First-principles data

Within HSE06 hybrid DFT, Hf2RuRh in Fm-3m is found to have a density of states N(E) averaged over approximately EF ± 0.2 eV of 0.633 states/eV per atom and an average electron speed at the Fermi level of 4.871 10⁵ m/s.

Within r2SCAN meta-GGA, Sn2GeSi in P-4m2 (-0.5% biaxial strain in the (001) plane) is found to have an a-axis length of 4.272 Å, a unit-cell parameter c of 6.085 Å, a D_calc of 5.055 g/cm^3, an average nearest-neighbour interatomic distance of 2.615 Å, a shortest Sn–neighbor distance in the first coordination shell of 2.607 Å and a d_max from Sn to its first coordination shell of 2.638 Å.

Within TPSS, vacancy-ordered double perovskite Rb2PtI6 is found to have a V/N of 43.1 A^3/atom. Experiment gives it a volume of 39.20 Å³/atom (diffraction).

CdZn5S4Se2 in P3m1 (+1.12% shear strain between [11-20] and [1-100]) was studied in r2SCAN+D4, where its ΔE vs. the undeformed cell equals 0.239 meV atom⁻¹ and its shearing stress equals 0.322 GPa.